Within HSE06, Hf$_{2}$Sn$_{2}$Se$_{3}$S$_{5}$ (space group No. 8) (remark: doubtful: the step to a band edge, which was taken from another method's bands, may not hold here) is found to have a computed E$_{g}$ of 0.00 eV. Within PBEsol, Pb$_{2}$Sn$_{2}$S$_{3}$Se (space group No. 6) (sheared by +3% between the [010] and [100] axes) is found to have a computed E$_{g}$ of 0.00 eV. In3GaTe2Se2 (space group F222) was studied in PBEsol, where its computed E$_{g}$ equals 0.00 eV. Within MS2, zinc-blende GaAs (space group F-43m) is found to have a computed E$_{g}$ of 0.85 eV. In the lab, it shows a band gap of 1.43 eV (zincblende). Sn$_{3}$Si$_{3}$C$_{4}$Ge$_{2}$ (space group No. 156) ([1$\bar{1}$00] axis strained uniaxially by +0.5%) was studied in rev-vdW-DF2, where its computed E$_{g}$ equals 0.00 eV. BaAl2ZrO6 (space group P4/mmm) was studied in HSE06@PBE, where its computed E$_{g}$ equals 3.59 eV. Within PBE, Pb$_{2}$SnTiO$_{6}$ (space group No. 99) is found to have a computed E$_{g}$ of 2.09 eV. Within HSE06, GeC$_{3}$O$_{8}$ (space group No. 5) is found to have a computed E$_{g}$ of 6.36 eV. LaNbO4 (space group P-4m2) was studied in HSE06, where its computed E$_{g}$ equals 2.71 eV. Experimentally, LaNbO4 (C2/c) has an optical gap of 4.35 eV (from a fit that allows for excitons, at an unstated temperature, by diffuse reflectance, on a powder). Within HSE06@PBE, ZnAl2Se4 (space group I-4) (-1% uniaxial strain along [001]) is found to have a computed E$_{g}$ of 3.03 eV. When unstrained ZnAl2Se4 (I-4) is measured, the band gap is 3.52 eV (13 K, optical energy gap). Pt$_{4}$GeSi$_{3}$ (space group No. 6) ([010] axis strained uniaxially by +1.6%) was studied in PBEsol, where its computed E$_{g}$ equals 0.00 eV. A sheet of ZrSnS4 (-1% biaxial strain in its plane) was studied in PBE, where its computed E$_{g}$ equals 0.24 eV. Cu$_{4}$O$_{3}$ (space group No. 141) (ε$_{biax}$ = -4.5% in the (001) plane, all other strains zero) was studied in PBE, where its computed E$_{g}$ equals 0.00 eV. In experiments on Cu4O3 (I41/amd), the optical gap is 1.37 eV (the onset of strong absorption, above a weaker tail, at room temperature, by optical absorption, on a film). Within LDA, Co3NiSi8 (space group R-3m) (-2% uniaxial strain along [1-100]) is found to have a computed E$_{g}$ of 0.00 eV. HfPtS$_{2}$Se$_{2}$ (space group No. 6) (sheared by +6.75% between the [010] and [100] axes) was studied in PBE, where its computed E$_{g}$ equals 0.37 eV. K$_{5}$LiSe$_{3}$ (space group No. 189) was studied in HSE06, where its computed E$_{g}$ equals 2.29 eV. zinc blende indium(III) phosphide ((001)-plane biaxial strain: +2%) was studied in HSE06, where its computed E$_{g}$ equals 1.09 eV. In the lab, unstrained InP (sphalerite, F-43m) shows a band gap of 1.35 eV (at Γ). Within GW (G0W0@PBE), anatase-type zirconium oxide ((110)-plane biaxial strain: -3%) is found to have a computed E$_{g}$ of 5.47 eV. In the lab, ZrO2 (phase not stated) shows a band gap of 5.8 eV (gate oxide). SnSSe (space group No. 164) was studied in PBE+D3(BJ), where its computed E$_{g}$ equals 0.73 eV. Measurements on SnSSe (alloy, P-3m1) find a band gap of 1.59 eV (nanostructure, diffuse reflectance). LaAgO$_{3}$ (space group No. 221) (under 5 GPa) was studied in PBE, where its computed E$_{g}$ equals 0.00 eV. β-hafnium chloronitride ((0001)-plane biaxial strain: +1.6%) was studied in PBE+D3(BJ), where its computed E$_{g}$ equals 2.19 eV. Measurements on unstrained HfNCl (β, R-3m) find a band gap of 3.5 eV (indirect, approximate). Within HSEsol, a 2D form of ZrSSe is found to have a computed E$_{g}$ of 1.28 eV. Within PBE, PbCdS$_{2}$ (space group No. 166) is found to have a computed E$_{g}$ of 0.83 eV. TiWNb2Co8 (space group P3m1, #156) was studied in PBEsol, where its computed E$_{g}$ equals 0.00 eV. Within LDA, MnCdSeTe (space group No. 156) is found to have a computed E$_{g}$ of 0.00 eV. sodium metagermanate (space group No. 36) was studied in LDA, where its computed E$_{g}$ equals 2.95 eV. Within LDA, Ge3Si3N8 (space group R3) (+1% uniaxial strain along [0001], other dimensions held) is found to have a computed E$_{g}$ of 2.80 eV. Within PBE, beta-lithium aluminide (space group No. 227) (ε$_{biax}$ = +2% in the (111) plane, all other strains zero) is found to have a computed E$_{g}$ of 0.00 eV. In the lab, unstrained LiAl (NaTl type, Fd-3m) shows a band gap of 0 eV (metallic, no gap). Within PBEsol, MoRu$_{2}$Al (space group No. 225) (lattice fixed to that of MoCo$_{2}$Al) is found to have a computed E$_{g}$ of 0.00 eV. Within PBE0@PBE, cubic perovskite caesium calcium fluoride (space group No. 221) (sheared by +1.12% between the [110] and [001] axes) is found to have a computed E$_{g}$ of 10.16 eV. IrCu$_{2}$Al$_{6}$ (space group No. 10) was studied in r²SCAN, where its computed E$_{g}$ equals 0.00 eV. Within HSEsol, Sc3In2Al3N8 (space group Cm) (Cm order with 50% unlike pairs) is found to have a computed E$_{g}$ of 2.34 eV.